Simulation summary

| Formula | Symmetry | System | Theory | Remark | Result | experiment |
|---|---|---|---|---|---|---|
| SnSi4C5 | I-4m2 | - | PBE0 | - | theoretical Eg (direct) 2.842 eV | - |
| ZrNi2Sb | #194 | - | WC | - | N(E) within ~0.2 eV of EF 0.745 states/eV per atom | - |
| Ag2CoSnO4 | #12 | AFM, alternating (110) planes | HSE03 | - | largest on-site spin moment 2.623 μ_B | - |
| B1 AlN | - | - | GGA-PBE | - | shear modulus (VRH average) 213.6 GPa; VRH Young's modulus 499.1 GPa; elastic constant C11 419.8 GPa; elastic constant C12 166.2 GPa; elastic constant C44 303.0 GPa | AlN (P63mc): shear modulus = 131 GPa, Young's modulus = 345 GPa (298 K) |
| La2FeCoO6 | #2 | uniaxial [100] strain of +4.5% | GGA-PBEsol | - | largest on-site spin moment 3.545 μ_B; E_strain 14.97 meV atom⁻¹; σ_uniaxial (tensile > 0) 9.561 GPa | - |
| RbNa7Fe2O6 | #12 | - | r2SCAN meta-GGA | - | largest on-site spin moment 3.530 μ_B | - |
| RbFeMo2O8 | #164 | uniaxial [1-100] strain of +3% | PBE+U | - | largest on-site spin moment 4.095 μ_B | unstrained RbFeMo2O8 (P-3): ordered moment = 3.9 μB (for Fe, 2 K, neutron diffraction) |
| rhombohedral Sb | - | (0001) plane strained biaxially by -0.5% | GGA-PBE | doubtful | N(E) within ~0.2 eV of EF 0.074 states/eV per atom | - |
| GaScO3 | #155 | - | r2SCAN meta-GGA | doubtful: it includes the strain energy of another functional's geometry | enthalpy of formation -2.91 eV atom⁻¹ | - |
| Sb2RuAlO6 | C2/m | - | MS2 | - | N(E) within ~0.2 eV of EF 0.217 states/eV per atom; spin polarisation of the electronic states near the Fermi level -65.23 %; largest on-site spin moment 0.721 μ_B | - |
| hexagonal CsCrCl3 | #194 | spin-paired calculation | GGA-PBE | doubtful | ΔE vs. ferromagnetic start 1358 meV per Cr atom | - |
| wurtzite GaP | P63mc | - | DFT-LDA | doubtful: it includes the strain energy of another functional's geometry | energy difference ΔE with respect to the zincblende phase 9.59 meV atom⁻¹ | - |
| BaCaHf2O6 | #123 | - | HSE06@PBE | - | theoretical Eg (direct) 5.763 eV | - |
| In3P2Sb | #156 | - | GGA-PBEsol | - | K0 55 GPa | - |
| HfTi2NiSi4 | #6 | (100) plane strained biaxially by +1.5% | GGA-PBEsol | - | N(E) within ~0.2 eV of EF 0.585 states/eV per atom; E_strain 4.482 meV atom⁻¹; average in-plane stress (tensile positive) 3.319 GPa | - |
| Ba2PbWO6 | #87 | same cell size and shape as Ba2CaWO6 | HSE06@PBE | - | theoretical Eg (direct) 2.685 eV | - |
| cubic BaF2 | - | - | SevenNet-0 (machine-learned potential) | - | volume 20.6 A^3/atom | volume = 19.86 Å³/atom (diffraction) |
| TiSiO4 | #51 | (001) plane strained biaxially by +0.75% | GGA-PBE | doubtful | average electron effective mass 1.38 m₀ | - |
| Ag2Ni3SbO8 | #166 | - | TPSS | - | net magnetic moment μ 0.21 μB/atom | - |
| MgZn5O6 | #156 | (10-10) plane strained biaxially by +3% | rigid-ion Morse (force field) | - | volume 12.0 A^3/atom | - |
| SiGe | #194 | - | PET-OMAD-S (machine-learned potential) | - | shear modulus (VRH average) 27.41 GPa; VRH Young's modulus 73.93 GPa; energy per atom referenced to the R-3m structure 259.3 meV atom⁻¹ | - |
| In3P2As | #156 | (0001) plane strained biaxially by +2% | SevenNet-0 (machine-learned potential) | - | E_strain 6.407 meV atom⁻¹; average in-plane stress (tensile positive) 1.744 GPa | - |
| Sr2H2ClBr | #99 | uniaxial [100] strain of -1.6% | PET-MAD-S 1.6+D3(BJ) (machine-learned potential) | - | volume 20.3 A^3/atom | - |
| simple cubic As | - | - | GGA-PBEsol | - | density 6.368 g/cm³; average nearest-neighbor distance ⟨dNN⟩ 2.693 angstrom; a-axis lattice constant 2.693 angstrom; mean distance between the arsenic site and the 6 closest atoms 2.693 angstrom | As (trigonal, R-3m): density = 5.7 g/cm³ (298 K) |
| SnSiO4 | C2 | - | MACE-MPA-0+D3(BJ) (machine-learned potential) | without LO-TO splitting | top zone-centre optical mode 1121 cm⁻¹ | - |
| Nb2TiVO8 | #8 | (001) plane strained biaxially by -2.4% | GGA-PBEsol | - | net magnetic moment μ 0.17 μB/atom | - |
| γ-InSe | - | uniaxial [0001] strain of -3% | PBE+D3(BJ) | without LO-TO splitting | top zone-centre optical mode 222 cm⁻¹ | unstrained InSe (γ (3R), R3m): highest zone-centre phonon = 225 cm⁻¹ (single crystal, A1 nonpolar mode, Raman scattering) |
| Sc3InN4 | #166 | -4.5% strain along [0001], no Poisson relaxation | GGA-PBEsol | - | hole eff. mass (directional harmonic avg.) 0.584 m₀; σ_uniaxial (tensile > 0) -18.81 GPa | - |
| Li6CoCl8 | #225 | (111) plane strained biaxially by -0.8% | SevenNet-0 (machine-learned potential) | - | E_strain 0.455 meV atom⁻¹; average in-plane stress (tensile positive) -0.510 GPa | - |
| WMo3N4 | #12 | uniaxial [010] strain of -3% | r2SCAN meta-GGA | - | longest N–X distance (X = first-shell neighbor) 2.220 angstrom; average Poisson strain 0.719 % | - |
| TiAl2 | #71 | same cell size and shape as NiAl2 | DFT-LDA | - | N(E) within ~0.2 eV of EF 1.258 states/eV per atom; average vF 2.492 10⁵ m/s | - |
| W2Ti2Si3Ge | Pmm2 | +1% biaxial strain in the (010) plane | PET-OMat-S (machine-learned potential) | - | volume 15.2 A^3/atom | - |